Calculated properties

rock salt CsBr [Fm-3m, No. 225] (at p = 2 GPa) was studied in PBEsol, where its average volume per atom equals 41.4 Å³ per atom.

Cs2N2O3S3 [Pm, No. 6] was studied in PBEsol, where its ΔHf equals -0.57 eV per atom.

1T-NiTe2 [P-3m1] was studied in r2SCAN, where its near-Fermi-level density of states (DOS, window half-width ≈ 0.2 eV) equals 0.509 states/eV per atom and its mean magnitude of the group velocity on the Fermi surface equals 5.801 10⁵ m/s.

Within PBEsol, CdHgS2 [Cm, No. 8] (remark: doubtful: the gap is so narrow that the bands may be inverted) is found to have a harmonic mean of the directional hole effective masses of 0.110 mₑ.

Within GLLB-SC, Mo4SSe7 [P3m1, No. 156] (under biaxial strain of +2% in the (0001) plane) is found to have a calculated band gap of 0.45 eV.

BaSrHf2O6 [Amm2] was studied in r2SCAN (remark: doubtful), where its ΔHf equals -3.74 eV per atom.

Measurements on unstrained MgI2 (P-3m1) find a volume of 34.18 Å³/atom (150 K, diffraction). CdI2-type MgI2 [P-3m1, No. 164] (under biaxial strain of +2.4% in the (0001) plane) was studied in CHGNet 0.3.0+D3(BJ) (machine-learned potential), where its average volume per atom equals 34.0 Å³ per atom.

Sn2SiGeO8 [Pmmm, No. 47] (uniaxial strain ε = -0.5% along [100]) was studied in PBEsol, where its average volume per atom equals 10.5 Å³ per atom.

Within PBEsol, ZrTiSiGe [Pmm2, No. 25] is found to have a cell parameter a of 3.734 Å, a lattice parameter b of 7.463 Å, a unit-cell edge length c of 4.791 Å, a mass per unit volume of 5.966 g cm⁻³ and a mean nearest-neighbour distance of 2.627 Å.

HfNbVMoO8 [Pmmm] was studied in PBEsol, where its ΔHf equals -2.53 eV per atom.

Within PBE, BiFeO3 [R3c] (remark: not the ground state; doubtful: it includes the strain energy of another functional's geometry) is found to have an energy relative to the C2/m phase of -9.54 meV per atom.

Ta3AlC2 MAX phase (biaxially strained by +2.4% in the (10-10) plane, cell otherwise fixed) was studied in r2SCAN, where its near-Fermi-level density of states (DOS, window half-width ≈ 0.4 eV) equals 0.197 states/eV per atom, its E_strain equals 25.34 meV per atom and its mean biaxial stress (tension positive) equals 12.15 GPa.

Within rigid-ion Morse (force field), GeSi2O6 [C2] is found to have a GH of 32.11 GPa and a VRH-averaged elastic modulus E of 69.64 GPa.

Within HSE06@PBE, Cs2PdI6 [I4/mmm, No. 139] (biaxially strained by +1% in the (001) plane, cell otherwise fixed) is found to have a calculated band gap of 0.93 eV.

Experimentally, GaP (F-43m) has a volume of 20.24 Å³/atom (diffraction). Within PBEsol, GaP is found to have an average volume per atom of 20.6 Å³ per atom.

Within AM05, GeSb2Se4 [I-4m2, No. 119] is found to have an average volume per atom of 25.5 Å³ per atom.